DFT results

Ba2YInSe5 (Cmc2_1, no. 36) by LAK → calculated electronic band gap from the Lebeda–Aschebrock–Kümmel (LAK) meta-GGA 1.94 eV; vs lab value: band gap = 2.31 eV (powder, diffuse reflectance)